Computed values

LAK gives CrFeCo<sub>4</sub>Al<sub>2</sub> [R-3m] (remark: doubtful: it includes the strain energy of another functional's geometry) a formation energy of -0.20 eV/atom.

DFT-PBEsol gives TaNbRuCo3 [R3m] (+2.4% biaxial strain in the (11-20) plane, other dimensions held) a density of states within about 0.2 eV of the Fermi level of 1.520 states/eV per atom, a spin polarisation near the Fermi level of -5.29 %, a largest spin moment on one atom of 0.418 μB, an energy relative to the unstrained cell of 25.33 meV/atom and a mean in-plane stress, positive in tension of 12.64 GPa.

DFT-r2SCAN gives Ti<sub>2</sub>Nb<sub>2</sub>WRu<sub>3</sub> [I4mm] a formation energy of -0.46 eV/atom.

Experimentally, MgSiN2 (Pna21) has a smallest direct gap of 6.35 eV (film, optical transmittance). DFT-PBEsol gives chalcopyrite MgSiN<sub>2</sub> (+1.2% biaxial strain in the (001) plane) a calculated smallest direct gap of 3.547 eV.

DFT-PBEsol gives Ta<sub>2</sub>Ag<sub>2</sub>C [R-3m] a bulk modulus of 169 GPa.

PET-OMat-S+D3(BJ) (machine-learned potential) gives XeC<sub>2</sub>O<sub>4</sub>F<sub>2</sub> [C2/m] (at 1 GPa) (remark: without LO-TO splitting) a highest zone-center phonon of 2356 cm-1.

DFT-PBEsol predicts that Be<sub>3</sub>ZnS<sub>2</sub>Te<sub>2</sub> [P3m1] (remark: without LO-TO splitting) has a highest zone-center phonon of 603 cm-1.

DFT-HSE06 predicts that CsAgF6 [R-3] (remark: doubtful) has an electron effective mass of 3.42 m_e.

PET-OMat-S (machine-learned potential) predicts that LaZn<sub>4</sub>Ga<sub>2</sub> [Cmmm] (at 10 GPa) has a volume of 16.6 Å³/atom.

As measured, AgGaS2 (I-42d) has a band gap of 2.64 eV (chalcopyrite, 298 K, direct). r2SCAN0 gives chalcopyrite AgGaS2 [I-42d] a calculated smallest direct gap of 3.207 eV and a median energy of the optical transitions of 8.053 eV.

PET-OMat-S (machine-learned potential) predicts that Mg4Sb2N [I4/mmm] (on the lattice of Mg4Bi2N) has a bulk modulus of 49 GPa.

MACE-MPA-0 (machine-learned potential) gives Al<sub>8</sub>C<sub>2</sub>S<sub>7</sub>O [Cm] (+1.5% biaxial strain in the (010) plane, other dimensions held) an energy relative to the unstrained cell of 3.627 meV/atom and a mean in-plane stress, positive in tension of 1.976 GPa.

r2SCAN+D3(BJ) predicts that NbW<sub>3</sub>S<sub>4</sub>Se<sub>4</sub> [P-6m2] (-2% biaxial strain in the (0001) plane) has a lattice constant a of 3.202 Å, a lattice constant c of 25.49 Å, a density of 7.986 g/cm³, a mean distance to the nearest neighbour of 2.461 Å, a shortest distance from Nb to its first shell of neighbours of 2.549 Å and a longest distance from Nb to its first shell of neighbours of 2.549 Å.

DFT-PBEsol gives CuCrCl<sub>3</sub>Br [P1] (remark: not the ground state) a magnetic moment of 0.00 μB/atom.

DFT-PBEsol predicts that CaLaFe<sub>4</sub>Ge<sub>4</sub> [P4/mmm] has an elastic constant C13 of 91.55 GPa, an elastic constant C33 of 136.2 GPa, an elastic constant C44 of 64.36 GPa, a largest spin moment on one atom of 0.512 μB, a Poisson's ratio (Hill average) of 0.301 and a longitudinal speed of sound in a polycrystal of 5.096 km/s.

DFT-HSE06 predicts that RhNiZnGa [F-43m] (+3.6% biaxial strain in the (110) plane) has a density of states within about 0.2 eV of the Fermi level of 0.292 states/eV per atom, a mean Fermi velocity of 7.125 10⁵ m/s, an energy relative to the unstrained cell of 22.47 meV/atom and a mean in-plane stress, positive in tension of 7.332 GPa.